| formula | space group | system | functional | remark | result | experimental value |
|---|---|---|---|---|---|---|
| TiCrMo2N4 | P3m1 | external pressure of 2.5 GPa | LAK | - | DOS within ~0.2 eV of EF 0.427 states/eV per atom | - |
| Ti7Cu3Al4 | P4mm | - | DFT-PBE | - | length of lattice vector a 2.814 angstrom; c lattice constant 27.23 angstrom; ρ 4.881 g/cc; average nearest-neighbor distance 2.754 angstrom | - |
| LaYScAlO6 | I-4 | - | DFT-PBEsol | - | formation energy from the elements -3.5 eV per atom | - |
| Nb2Se3Te | - | atomically thin sheet, biaxially strained in plane by +1% | DFT-r2SCAN | - | DOS within ~0.2 eV of EF 0.775 states/eV per atom | - |
| Li2GaAlO4 | C2/m | - | rSCAN | - | formation energy from the elements -2.6 eV per atom | - |
| Hf3Nb3C4 | P3m1 | external pressure of 5 GPa | DFT-PBEsol | - | V/N 14 A^3/atom | - |
| LiSbTe2 | P-3m1 | under uniaxial strain of -3% in the [0001] direction, other dimensions fixed | DFT-r2SCAN | - | energy relative to the unstrained structure 3.881 meV/atom; stress along the uniaxial loading direction (positive for tension) -1.607 GPa | - |
| Ga2O3 | Pbcn | -1.2% biaxial strain in the (001) plane | HSE06@PBE | - | calculated minimum direct energy gap 4.419 eV | unstrained Ga2O3 (β, C2/m): smallest direct gap 4.9 eV (ARPES) |
| YGaN2 | P4/mmm | - | DFT-PBEsol | - | V/N 12 A^3/atom | - |
| VSi | Amm2 | - | DFT-PBE | - | V/N 13 A^3/atom | - |
| AuNi2 | I4/mmm | spins antiparallel between neighbouring (110) planes | LAK | doubtful: it includes the strain energy of another functional's geometry | energy with respect to the ferromagnetically initialized state 92.87 meV per Ni atom | - |
| GeSSe | P3m1 | - | DFT (LDA) | - | K0 40 GPa | - |
| In2Ga4Se3S3 | - | sheet, +6% uniaxial strain along a shortest lattice vector | DFT-PBEsol | doubtful | VBM depth below vacuum 5.9 eV | - |
| IrCoAl4 | Cmmm | uniaxial [100] strain of -0.75% | MACE-MPA-0 (machine-learned potential) | - | V/N 16 A^3/atom | - |
| Sr3Cr2O5Br2 | I4/mmm | - | DFT-PBEsol | - | DOS within ~0.4 eV of EF 0.278 states/eV per atom; spin polarization near EF 99.52 %; largest single-site spin moment (m_max) 2.705 Bohr magnetons | - |
| WVS4 | - | sheet, +3% biaxial strain in its plane | DFT-PBEsol | - | DOS within ~0.2 eV of EF 0.461 states/eV per atom; energy relative to the unstrained structure 22.35 meV/atom; mean normal membrane stress (tension positive) 4.249 N/m | - |
| BaSr2Sn3O9 | P-3m1 | - | DFT-PBEsol | doubtful | hole eff. mass (directional harmonic avg.) 0.994 mₑ | - |
| hcp Cd | - | - | DFT-PBEsol | - | V/N 21 A^3/atom | volume 21.59 Å³/atom (diffraction) |
| ScPbPI2 | P-6m2 | - | DFT-r2SCAN | doubtful: it includes the strain energy of another functional's geometry | formation energy from the elements -0.7 eV per atom | - |
| ScInN2 | P4/mmm | uniaxial [110] strain of -0.5% | LAK | - | energy relative to the unstrained structure 0.330 meV/atom; stress along the uniaxial loading direction (positive for tension) -1.481 GPa | - |
| Mn3GeC | Pm-3m | - | DFT (LDA) | - | net spin moment 0.7 μB per atom | - |
| AgHg2GaS4 | Pmn21 | - | DFT-r2SCAN | doubtful | V/N 24 A^3/atom | - |
| PdS2 | Pbca | -2.4% equibiaxial strain in (001), other strain components zero | PBE+D3(BJ) | - | average nearest-neighbor distance 2.146 angstrom; minimum first-shell distance around Pd 2.303 angstrom; largest Pd–ligand distance in the first coordination shell 2.319 angstrom | - |
| B2 RhFe | - | - | DFT-r2SCAN | - | DOS within ~0.2 eV of EF 0.791 states/eV per atom; average Fermi velocity 3.234 10⁵ m/s; spin polarization near EF -80.59 %; largest single-site spin moment (m_max) 3.378 Bohr magnetons | ordered moment 3.3 μB (for Fe, neutron diffraction) |